Computed values

We ran rVV10+U on C₆H₂₃N₃NiO₇Te (P1̄, triclinic) and found that its maximum local spin moment is 1.752 Bohr magnetons. We ran HISS on UPS (I4/mmm, tetragonal) and found that its maximum local spin moment is 1.848 Bohr magnetons. In experiments on UPS (ZrSiS type, P4/nmm), the ordered moment is 1.6 μB (for U). When C₁₈H₁₉I₂FeN₆O₃S₂ (Cc, monoclinic) is calculated with rVV10 (remark: doubtful: the run may have ended in a false, metastable or unconverged electronic or spin state), the maximum local spin moment is 3.643 Bohr magnetons. When PuF₃ (P6₃/mmc, hexagonal) (ε_[112̄0] = +1.6%, uniaxial) is calculated with HSE06 hybrid DFT, the maximum local spin moment is 4.452 Bohr magnetons. When MnZnF₄ (P1, triclinic) is calculated with r2SCANh (remark: not the ground state), the maximum local spin moment is 4.452 Bohr magnetons. When Pu₂SOF₂ (I222, orthorhombic) is calculated with r2SCAN meta-GGA, the maximum local spin moment is 4.452 Bohr magnetons and the E_rel (reference: P4̄m2 ordering, 33% unlike pairs) is -166.0 meV per atom. When SrCu₃Ge₄O₁₂ (Im3̄, cubic) is calculated with DFT-LDA, the maximum local spin moment is 0.590 Bohr magnetons. When α-NiMoO₄ (+2.4% biaxial strain parallel to (100)) is calculated with v2-sregTM, the maximum local spin moment is 1.631 Bohr magnetons. When unstrained NiMoO4 (C2/m) is measured, the ordered moment is 1.45 μB (for Ni, 1.5 K, neutron powder diffraction). When Cu₂MnSn (Fm3̄m, cubic) (parallel spins) is calculated with r2SCAN meta-GGA, the maximum local spin moment is 3.971 Bohr magnetons. In the lab, Cu2MnSn (Heusler, Fm-3m) shows an ordered moment of 4.1 μB (for Mn). When Ag2CoI4 (P-42m) (spins 120° spiral) is calculated with rVV10, the maximum local spin moment is 2.275 Bohr magnetons and the E − E(parallel-spin start) is -6.693 meV per Co atom. When Rb₂CuNiCl₆ (P3̄m1, trigonal) is calculated with r2SCAN meta-GGA, the maximum local spin moment is 1.577 Bohr magnetons. When VPtS₄ (Cm, monoclinic) (up-up-down magnetic order) is calculated with HSE06+D3(BJ), the maximum local spin moment is 1.120 Bohr magnetons. When CdMnS₂ (R3m, rhombohedral) is calculated with r2SCAN meta-GGA (remark: not the ground state; doubtful: two programs disagree under PBEsol), the maximum local spin moment is 4.438 Bohr magnetons. We ran BEEF-vdW on murdochite-type Mg₆MnO₈ (ε_[001] = +0.5%, uniaxial) and found that its maximum local spin moment is 2.817 Bohr magnetons, its E_strain is 0.126 meV per atom and its σ_uniaxial (tensile > 0) is 1.016 GPa. We ran HSE06 hybrid DFT on NiS₂O₇ (P1̄, triclinic) and found that its maximum local spin moment is 1.781 Bohr magnetons. We ran optB86b-vdW+U on Mn₂HfTeO₈ (Cmmm, orthorhombic) (ferromagnetic order) and found that its maximum local spin moment is 3.465 Bohr magnetons.